RuPd4PtSi3 in Amm2 by PBEsol => E_f -0.66 eV/atom
CaB2O3F2 in P31m, #157, fixed SrB2O3F2 cell by HSE06 => ⟨d_NN⟩ 1.574 Å, average distance from the Ca site to its 9 nearest neighbors 2.660 Å
Fe2Pt5Ni3 in C2/m, #12 by r²SCAN => density of states within about 0.2 eV of the Fermi energy 0.728 states/eV per atom, spin polarization near E_F -54.04 %, largest single-site spin moment (m_max) 3.243 μB
SrMnBi2 in I-4m2, #119, at 6 GPa by r2SCAN+rVV10 => volume 26.4 Å^3/atom; vs observed: SrMnBi2 (I4/mmm) at ambient pressure: volume = 30.32 Å³/atom (diffraction)
Ag4C4N4Te3S in Pm, +3% biaxial strain in the (001) plane by HSE06 => calculated minimum direct energy gap 2.648 eV, median of the optical transition energies 6.391 eV
CuRuNb2 in P4/mmm, #123 by r²SCAN => volume 15.3 Å^3/atom
C7H7NO3Se in P-1, #2 by r2SCAN+D3(BJ) => E_f -0.12 eV/atom
CsK2AsO4 in I-42m, +0.5% uniaxial strain along [110] by HSE06 => mean strain normal to the load axis -0.220 %
NbCoNiAl in P-43m by MS-B86bl (remark: doubtful: it includes the strain energy of another functional's geometry) => E_f -0.48 eV/atom
C8H7SbTe2 in P21, #4 by rVV10 => volume 14.1 Å^3/atom
Fe2In3 in P-3m1, -1% biaxial strain in the (0001) plane by PBEsol => density of states within about 0.2 eV of the Fermi energy 0.539 states/eV per atom, spin polarization near E_F -48.17 %, largest single-site spin moment (m_max) 2.228 μB, E_strain 3.080 meV atom⁻¹, mean in-plane stress (negative in compression) -2.346 GPa
CoAgPtNiAl4 in Pmmm, #47 by PET-OMat-S (machine-learned potential) => E_f -0.55 eV/atom
Hf4Mo3 in C2/m, #12 by PET-OMat-S (machine-learned potential) => volume 19.0 Å^3/atom
Pb4SSe2Te in C2/m, +0.75% biaxial strain in the (001) plane by PBEsol => E_strain 0.929 meV atom⁻¹, mean in-plane stress (negative in compression) 0.709 GPa
Lu5Se4O in I4/mmm by SevenNet-l3i5 (machine-learned potential) => lowest zone-center optical phonon frequency (negative if imaginary) -216.4 cm-1
Hf4Si2CO in P-3m1, #164 by HSE06 => volume 15.0 Å^3/atom